Y2ScN3 (P-3m1) was studied in Boltzmann equation in r2SCAN, where its share of the lattice thermal conductivity that is tunnelling between modes at 300 K by the Boltzmann equation in r2SCAN equals 4.04 %, its ratio of the best direction's lattice thermal conductivity to the worst's at 300 K by the Boltzmann equation in r2SCAN equals 1.07, its lattice thermal conductivity in its worst direction at 300 K by the Boltzmann equation in r2SCAN equals 11.26 W/(m K), its mean width of the phonons, as a share of their frequency, at 300 K by the Boltzmann equation in r2SCAN equals 2.14 %, its mean lattice thermal conductivity at 300 K by the Boltzmann equation in r2SCAN equals 11.81 W/(m K) and its mean lattice thermal conductivity in r2SCAN at 300 K in grains of 20 nm equals 6 W/(m K). tungstenite (WS2) (P6_3/mmc) was studied in r2SCAN+rVV10, where its density equals 7.58 g/cm³, its energy above competing phases equals -916 meV/atom and its cohesive energy equals 5.77 eV/atom. In the lab, WS2 (P63/mmc) shows a density of 7.5 g/cm³ (C7) and a cohesive energy of 5.71 eV per atom (heats of formation). The (201) surface of BaZn2Sb2 (Pnma) was studied in r2SCAN, where its surface energy equals 0.51 J/m². Sr3Pt2 (R-3) was studied in r2SCAN+rVV10, where its bulk modulus equals 41 GPa. Within revTPSS, cubic MoZn3 (Pm-3m) is found to have a magnetic moment of 0.00 μB per atom. orthorhombic Y2Ni3 (Cmce) (start: PBEsol) was studied in G0W0 from PBEsol, where its lifetime of electrons at 2 eV by G0W0 from PBEsol equals 4.0 fs, its inelastic mean free path of electrons at 2 eV by G0W0 from PBEsol equals 1.1 nm, its lifetime of holes at 2 eV by G0W0 from PBEsol equals 3.4 fs, its inelastic mean free path of holes at 2 eV by G0W0 from PBEsol equals 0.4 nm and its inelastic mean free path of electrons at 5 eV by G0W0 from PBEsol equals 0.4 nm. Within PBEsol, the (20-21) facet of hexagonal LaCo2Ga9 (P6/mmm) (spin polarisation off) is found to have a surface energy of 0.96 J/m². tetragonal Ga2GeTe (I-42d) was studied in r2SCANh, where its volume equals 26.3 Å³ per atom. The (21-31) facet of alpha-Si3N4 (P31c) was studied in r2SCAN+rVV10 (remark: may be polar), where its surface energy equals 3.23 J/m². When Si3N4 (phase not stated) is measured, the mean surface energy is 1.8 J/m² (powder, clean, not oxidised). Within r2SCAN+D4, hexagonal Bi2Ge2Te5 is found to have a bulk modulus of 31 GPa. Sc4AsTe3 (P63/mmc) was studied in r2SCAN+rVV10, where its magnetic moment equals 0.00 μB per atom. The (011) facet of orthorhombic B (Pnnm) was studied in r2SCAN, where its surface energy equals 2.59 J/m². Within r2SCAN, the (100) facet of cubic SrTiO3 (Pm-3m) is found to have an ionization energy of 4.22 eV. In experiments on SrTiO3 (cubic perovskite, Pm-3m), the ionisation energy is 7.5 eV ((001) face, photoelectron spectroscopy). monoclinic Mg6InGa3 (P2_1/m) was studied in r2SCAN, where its bulk modulus equals 49 GPa. Within Meep, on r2SCAN+D4, trigonal V2C (P-3m1) is found to have a wire-grid extinction ratio at 248 nm of 25.4 dB and a wire-grid transmittance at 248 nm of 48 %. Within r2SCAN+rVV10, rhombohedral CuSnSbTe3 (R3m) (spin polarisation off) is found to have a density of 6.48 g/cm³ and a cohesive energy of 3.11 eV/atom.